Calculated properties

Calculations on RbZn4As3 [P4/mmm, #123] with PBE yield an average volume per atom of 23.3 Å³/atom. As measured, it has a volume of 22.52 Å³/atom (200 K, diffraction). Calculations on GaAl3O6 [R3, #146] with PET-MAD-S 1.6 (machine-learned potential) yield an average volume per atom of 8.8 Å³/atom. With AM05, we obtain for theta-alumina an average volume per atom of 9.5 Å³/atom. In the lab, Al2O3 (C2/m) shows a volume of 9.37 Å³/atom (diffraction). With GFN1-xTB (tight binding), we obtain for 3C-silicon carbide [F-43m, #216] (+1.5% biaxial strain in the (110) plane) an average volume per atom of 11.5 Å³/atom. Measurements on unstrained SiC (F-43m) find a volume of 10.35 Å³/atom (diffraction). Calculations on BaAg2As2 [I4/mmm, #139] with r2SCAN yield an average volume per atom of 23.5 Å³/atom. In the lab, BaAg2As2 (I4/mmm) shows a volume of 23.02 Å³/atom (295 K, diffraction). Calculations on La5Sn3 [P63/mcm] with SevenNet-l3i5 (machine-learned potential) yield an average volume per atom of 34.7 Å³/atom. With PBEsol, we obtain for Sr2HfMnO6 [P4/mmm, #123] (-1.2% biaxial strain in the (001) plane) (remark: not the ground state) an average volume per atom of 12.2 Å³/atom. With PET-OMat-S (machine-learned potential), we obtain for CdNiO2 [R-3m, #166] (-1.2% biaxial strain in the (0001) plane) an average volume per atom of 11.2 Å³/atom. Calculations on CdHg3Se2Te2 [Pm, #6] (-3.6% biaxial strain in the (001) plane) with Stillinger-Weber (force field) yield an average volume per atom of 29.5 Å³/atom. With GFN1-xTB (tight binding), we obtain for SnSi2Ge3 [P3m1, #156] an average volume per atom of 24.6 Å³/atom. With PBEsol, we obtain for TiSiC2 [P3m1, #156] an average volume per atom of 11.6 Å³/atom. With PBE, we obtain for Li3CoF6 [R-3, #148] an average volume per atom of 10.4 Å³/atom. Calculations on MgZnSSe [P3m1, #156] with PBEsol+U yield an average volume per atom of 22.5 Å³/atom. With PBEsol, we obtain for Pt4S3Se3Te2 [Pm, #6] (-1.6% uniaxial strain along [010]) an average volume per atom of 20.6 Å³/atom. Calculations on BST50 [Amm2, #38] (-1% biaxial strain in the (010) plane) with PBEsol yield an average volume per atom of 12.1 Å³/atom. Calculations on zinc-blende CdTe [F-43m] with CHGNet 0.3.0+D3(BJ) (machine-learned potential) yield an average volume per atom of 34.7 Å³/atom. In experiments on CdTe (F-43m), the volume is 34.01 Å³/atom (diffraction).